Al3CuCo2W2 in Pmmm, no. 47, +1.5% biaxial strain in the (100) plane by vdW-DF-cx => density of states within about 0.2 eV of the Fermi energy 0.820 states/eV per atom
Pd3Co3Mg2C2 in P-4m2, no. 115 by r²SCAN (remark: doubtful: a missing or small moment may come from starting with too little spin, or none) => density of states within about 0.2 eV of the Fermi energy 0.541 states/eV per atom
MoZrN2 in R-3m, no. 166, on the lattice of TiMoN2 by GGA-PBEsol => density of states within about 0.2 eV of the Fermi energy 0.427 states/eV per atom, average Fermi velocity 6.256 10⁵ m/s
NbP in P-6m2 by PW91 => density of states within about 0.2 eV of the Fermi energy 0.292 states/eV per atom, average Fermi velocity 2.988 10⁵ m/s
Nb3V3Sn2 in R32, +0.8% biaxial strain in the (0001) plane by WC => density of states within about 0.2 eV of the Fermi energy 1.318 states/eV per atom, energy difference ΔE with respect to the unstrained lattice 1.023 meV atom⁻¹, mean biaxial stress (tension positive) 1.518 GPa
HfNbO4 in I-4m2 by GGA-PBEsol => density of states within about 0.2 eV of the Fermi energy 0.742 states/eV per atom
Hf3Ti2N5 in R-3m, +0.5% uniaxial strain along [11-20] by GGA-PBE => density of states within about 0.2 eV of the Fermi energy 0.403 states/eV per atom, energy difference ΔE with respect to the unstrained lattice 0.338 meV atom⁻¹, uniaxial stress (+ tensile, − compressive) 1.848 GPa
Mn4HgPb in P-6m2, -2.4% biaxial strain in the (10-10) plane by WC => density of states within about 0.2 eV of the Fermi energy 0.948 states/eV per atom, spin polarisation in the vicinity of the Fermi level 16.12 %, largest single-site spin moment (m_max) 3.293 μB
TiW in Pmmn by GGA-PBE => density of states within about 0.2 eV of the Fermi energy 1.272 states/eV per atom
Ga2RuLi in Fm-3m, no. 225 by GGA-PBE => density of states within about 0.2 eV of the Fermi energy 0.405 states/eV per atom, average Fermi velocity 7.185 10⁵ m/s
FeCoBaAs2 in I-4m2, no. 119 by PBE+SOC => density of states within about 0.2 eV of the Fermi energy 0.553 states/eV per atom
SnFeRu2 in Fm-3m, no. 225 by r²SCAN => density of states within about 0.2 eV of the Fermi energy 0.503 states/eV per atom, average Fermi velocity 4.430 10⁵ m/s, spin polarisation in the vicinity of the Fermi level 14.10 %, arithmetic mean of the Voigt and Reuss shear moduli 100.2 GPa, aggregate Young's modulus Y (VRH) 261.1 GPa, C11 320.2 GPa
Al5RuW2 in P4/mmm, no. 123, +3.38% shear strain between [100] and [001] by GGA-PBEsol => density of states within about 0.2 eV of the Fermi energy 0.562 states/eV per atom, shear stress τ 3.362 GPa
ordered Hg0.5Mg0.5S in P4/mmm, no. 123 by GGA-PBEsol => density of states within about 0.2 eV of the Fermi energy 0.216 states/eV per atom, average Fermi velocity 5.864 10⁵ m/s
Mn2PtPd in F-43m, no. 216 by rSCAN (remark: not the ground state) => density of states within about 0.2 eV of the Fermi energy 0.682 states/eV per atom, average Fermi velocity 4.475 10⁵ m/s, spin polarisation in the vicinity of the Fermi level -56.74 %, largest single-site spin moment (m_max) 4.043 μB [experiment: Mn2PtPd (alloy, P4/mmm): ordered moment = 4.09 μB (for Mn, 296 K, neutron powder diffraction)]
titanium(III) nitride, +2.4% biaxial strain in the (001) plane by GGA-PBE => density of states within about 0.2 eV of the Fermi energy 0.451 states/eV per atom, average Fermi velocity 6.683 10⁵ m/s, energy difference ΔE with respect to the unstrained lattice 19.52 meV atom⁻¹, mean biaxial stress (tension positive) 12.96 GPa